DFT results

TaMo (space group #166) | DFT-PBEsol | volume 16 Å³ per atom
PtCoGeSi (space group #6) | PET-OMAD-S (machine-learned potential) | volume 14 Å³ per atom
CrAu4 (space group #87), uniaxially strained by +0.5% along [100] | DFT-PBE | volume 17 Å³ per atom
Hf2PtNiSn2 (space group R3m) | DFT-PBEsol | volume 20 Å³ per atom
4H-Si | SevenNet-0 (machine-learned potential) | volume 20 Å³ per atom [lab value: Si (Fd-3m): volume = 20.02 Å³/atom (diffraction)]
Cd2MgZnS2Se2 (space group #42) | DFT-PBE | volume 26 Å³ per atom
MgZnSi2N4 (space group #4) | MACE-MPA-0 (machine-learned potential) | volume 11 Å³ per atom
GeSn4C (space group #156) | vdW-DF-cx | volume 27 Å³ per atom
Ba3SrZr2O8 (space group Amm2), +1.5% uniaxial strain along [001] | DFT-PBEsol | volume 16 Å³ per atom
SbAlPAs (space group #25) | PET-OMAD-S (machine-learned potential) | volume 21 Å³ per atom
CuInBr4 (space group P2/m) | PBE+D3(BJ) | volume 27 Å³ per atom
ZrTa6C7 (space group #166), (0001) biaxial strain, ε = -1.5% | PET-OMat-S (machine-learned potential) | volume 11 Å³ per atom
Al8P3As5 (space group #6), uniaxially strained by -2.4% along [001] | DFT (LDA) | volume 21 Å³ per atom
TaNbP2 (space group #7), (001) biaxial strain, ε = -0.75% | SevenNet-0 (machine-learned potential) | volume 16 Å³ per atom
cubic Li3Bi (space group Fm-3m), -1.5% uniaxial strain along [111] | DFT-r2SCAN | volume 19 Å³ per atom
HfTiSiGe (space group #25) | DFT-PBEsol | volume 17 Å³ per atom
CsTaS3 (space group #186) | PET-OMat-S (machine-learned potential) | volume 30 Å³ per atom
SnO (space group Cmce) | rVV10 | volume 19 Å³ per atom [lab value: SnO (P4/nmm): volume = 18.13 Å³/atom (296 K, diffraction)]
CsAg3O2 (space group P-3m1) | SevenNet-l3i5 (machine-learned potential) | volume 26 Å³ per atom
Cu2Se (space group #224), at 4.5 GPa | PBEsol+D3 | volume 21 Å³ per atom [lab value: Cu2Se (F-43m) at ambient pressure: volume = 16.60 Å³/atom (diffraction)]
RbBiF4 (space group #166) | DFT-PBEsol | volume 18 Å³ per atom
NaCl-type CdSe | PET-OMat-S (machine-learned potential) | volume 24 Å³ per atom [lab value: CdSe (P63mc): volume = 28.05 Å³/atom (diffraction)]
Pt5SSe6Te3 (space group #156) | rev-vdW-DF2 | volume 22 Å³ per atom
chalcopyrite ZnGeAs2, (001) biaxial strain, ε = +4.5% | DFT-PBEsol | volume 23 Å³ per atom [lab value: unstrained ZnGeAs2 (I-42d): volume = 22.40 Å³/atom (diffraction)]